{"formula": "Pd3Nb2S8", "sg": "Pbam", "xc": "PBE0@PBE", "calculated energy band gap [eV]": 2.01}
{"formula": "Zn4SeTe3", "sg": "I-42m", "xc": "HSE06@PBE", "calculated energy band gap [eV]": 2.01}
{"formula": "Ba2ZrTiO6", "sg": "P4/mmm", "case": "started as P4/mmm", "xc": "PBE", "calculated energy band gap [eV]": 2.22, "expt.": "Ba2ZrTiO6 (alloy, Pm-3m): band gap 3.3 eV (diffuse reflectance)"}
{"formula": "Ge2SbGaTe5", "sg": "P3m1", "case": "-3% biaxial strain in the (0001) plane", "xc": "r²SCAN", "calculated energy band gap [eV]": 0.00}
{"formula": "IrPtSi2", "sg": "P2_1/m", "xc": "RPBE", "calculated energy band gap [eV]": 0.00}
{"formula": "MoWSSe3", "sg": "P3m1", "xc": "rSCAN", "calculated energy band gap [eV]": 0.83}
{"formula": "diberyllium carbide", "sg": "Fm-3m", "case": "+3% uniaxial strain along [110]", "xc": "GW (G0W0 from PBE)", "calculated energy band gap [eV]": 1.70}
{"formula": "Ge3SiO8", "sg": "P2", "case": "-1% biaxial strain in the (001) plane", "xc": "PBE0@PBE", "calculated energy band gap [eV]": 5.43}
{"formula": "InYAl2N4", "sg": "P-42m", "case": "+1.5% biaxial strain in the (110) plane, other dimensions held", "xc": "HSE06@PBE", "calculated energy band gap [eV]": 2.25}
{"formula": "Sn3S2Se4", "sg": "P3m1", "case": "+1.5% uniaxial strain along [1-100]", "xc": "HSE06@PBE", "calculated energy band gap [eV]": 1.23}
{"formula": "WMo3S6Se2", "sg": "P3m1", "case": "+4.5% biaxial strain in the (0001) plane, other dimensions held", "xc": "PBE+D3(BJ)", "calculated energy band gap [eV]": 0.00}
{"formula": "B5AlN6", "sg": "R3", "case": "-1% uniaxial strain along [0001]", "xc": "HSE06@PBE", "calculated energy band gap [eV]": 6.65}